Computed values

KLiBi2S4 in R-3m by r2SCAN+rVV10 → volume 23.9 Å³/atom
NbPO4 in C2/c, No. 15 by r2SCAN → volume 11.1 Å³/atom
Pt8Zr in I4/mmm, No. 139 by r2SCAN → volume 15.7 Å³/atom
Fe7Ta6 in R3m, No. 160 by r2SCAN → volume 14.4 Å³/atom
HoRbO2 in R-3m, No. 166 by r2SCAN → volume 16.8 Å³/atom [experimental value: volume = 16.76 Å³/atom (diffraction)]
VZrHf14O32 in P1, No. 1 by r2SCAN → volume 11.4 Å³/atom
Ta2BaO6 in Imma, No. 74 by r2SCAN → volume 16.4 Å³/atom
Zn2SnO4 in P4122 by r2SCAN+rVV10 → volume 11.5 Å³/atom
FeB-type TiSi in Pnma, No. 62 by r2SCAN+rVV10 → volume 14.7 Å³/atom
HgSnBi2 in Pmmn by r2SCAN+rVV10 → volume 29.2 Å³/atom
RhAl7Y8O24 in P-1, No. 2 by r2SCAN0 → volume 10.2 Å³/atom
Au31AgS16 in R-3m, No. 166 by B3LYP → volume 26.3 Å³/atom
Tm4N3Se in R-3m, No. 166 by HSE06 → volume 15.6 Å³/atom
SnTi3N in Pm-3m, No. 221 by r2SCAN → volume 14.9 Å³/atom
Sr11Sb10 in Immm by r2SCAN → volume 34.6 Å³/atom [experimental value: Sr11Sb10 (I4/mmm): volume = 33.36 Å³/atom (130 K, diffraction)]
Hf2NbIn in Cmcm by r2SCAN+rVV10 → volume 20.4 Å³/atom